Within DFT (PBEsol), NiAg8 (I4/mmm) is found to have a volume per atom of 15.9 Å³/atom.
Within HISS, L12 HfIr3 is found to have an electronic density of states near the Fermi level (within about 0.2 eV) of 0.411 states/eV per atom and an average Fermi velocity of 6.656 10⁵ m/s.
BiSbSe3 (Cm) was studied in HSE12s (remark: doubtful: it includes the strain energy of another functional's geometry), where its ΔE relative to the P21/m configuration equals -4.840 meV/atom.
Ni2AgIr4 (Imm2) was studied in PET-OMat-S (machine-learned potential), where its formation energy per atom equals 0.12 eV atom⁻¹.
Within MACE-MPA-0 (machine-learned potential), Cd2GeSe4 (I-4) is found to have a formation energy per atom of -0.47 eV atom⁻¹.
Sn3MoSe2Te6 (P3m1) was studied in hybrid DFT (HSE06), where its theoretical energy gap equals 0.00 eV.
Within DFT (PBEsol), Rb2TeCl4I2 (I4/m) (in the unit cell of Cs2TeCl4I2) is found to have a mean nearest-neighbour (NN) spacing of 2.815 Å and an avg. NN distance at the Rb site (12 neighbors) of 3.884 Å.
Ca5P8 (C2/m) (+2% biaxial strain in the (001) plane) was studied in hybrid DFT (HSE06), where its unit cell dimension a equals 7.053 Å, its b lattice parameter equals 12.13 Å, its c equals 7.444 Å, its D_calc equals 2.470 g/cm³, its mean nearest-neighbour (NN) spacing equals 2.459 Å and its d_min(P–first shell) equals 2.153 Å. In experiments on Ca5P8 (C2/m), a = 6.899, b = 11.883 Å (experimental cell quoted from ICSD 74854, on the paper's own axes).
Within DFT (PBEsol), UPt (Cmcm) ((001) in-plane biaxial strain of +3.6%) is found to have an electronic density of states near the Fermi level (within about 0.2 eV) of 2.190 states/eV per atom, an average Fermi velocity of 1.530 10⁵ m/s, a spin polarisation near the Fermi level of 24.63 %, a strain energy of 30.03 meV/atom and a half-trace of the in-plane stress tensor (compression negative) of 5.875 GPa.
Within SOGGA, VS (P63mc) (two-up, two-down spin sequence) is found to have a magnetization M of 0.00 μB/atom.
Within HISS, C7H4Cl2O (P21) ((001) in-plane biaxial strain of -3%) is found to have a theoretical minimum direct energy gap of 4.156 eV.
V4CuNi3 (Fmm2) ((001) in-plane biaxial strain of -1.5%) was studied in DFT (PBEsol), where its electronic density of states near the Fermi level (within about 0.2 eV) equals 1.080 states/eV per atom, its strain energy equals 6.538 meV/atom and its half-trace of the in-plane stress tensor (compression negative) equals -6.012 GPa.
Within SevenNet-l3i5 (machine-learned potential), PtRhNiAl3 (P4mm) is found to have a volume per atom of 13.5 Å³/atom.
BaLa2PdO5 (P4/mbm) was studied in rSCAN, where its optical reflectivity at a wavelength of 589 nm equals 17.45 %, its index of refraction n for 589 nm light equals 2.435, its k at 589 nm equals 0.000, its index of refraction n for 193 nm light equals 1.933 and its k at 193 nm equals 1.030.
Within DFT (PBEsol), Ti2NbVO8 (P2/m) ((001) in-plane biaxial strain of +1%) is found to have a magnetization M of 0.16 μB/atom.
Within r²SCAN+D3(BJ), YCuP2Te6 (P-31c) (in the unit cell of YCuP2Se6) is found to have a mean nearest-neighbour (NN) spacing of 2.469 Å and a mean radius of the first coordination shell around the tellurium site of 2.415 Å.
Within MEAM (force field), MnFeCo3Ni3 (Cccm) is found to have a bulk modulus B of 199 GPa.
Within HISS, NbZrSTe3 (P3m1) (in the unit cell of NbPtSTe3) is found to have an electronic density of states near the Fermi level (within about 0.2 eV) of 0.531 states/eV per atom.
Within rVV10, C4H12F2CuN20 (P4nc) is found to have a GH of 17.19 GPa, a polycrystalline Young's modulus (Hill) of 43.59 GPa, an elastic tensor component C11 of 67.78 GPa, an elastic tensor component C12 of 39.03 GPa, an elastic tensor component C13 of 18.62 GPa and an elastic tensor component C33 of 29.97 GPa.
SrMgPd2Hg (I-4m2) was studied in hybrid DFT (HSE06), where its volume per atom equals 22.6 Å³/atom.
ZnPb3O4 (Amm2) was studied in evGW0@r²SCAN, where its theoretical energy gap equals 0.90 eV.
Within r²SCAN+rVV10, HfZr2Pt4Bi4 (I-42m) ([100]–[001] shear strain: +3.38%) is found to have a theoretical energy gap of 0.42 eV.
Within OFR2, Pd2AgCu3 (I4/mmm) (I4/mmm ordering, 67% unlike pairs) (remark: doubtful: it includes the strain energy of another functional's geometry) is found to have a formation energy per atom of -0.06 eV atom⁻¹.
Within GLLB-SC, Cu3AgTiTe4 (I222) is found to have a reciprocal of the direction-averaged inverse hole effective mass of 1.050 m₀.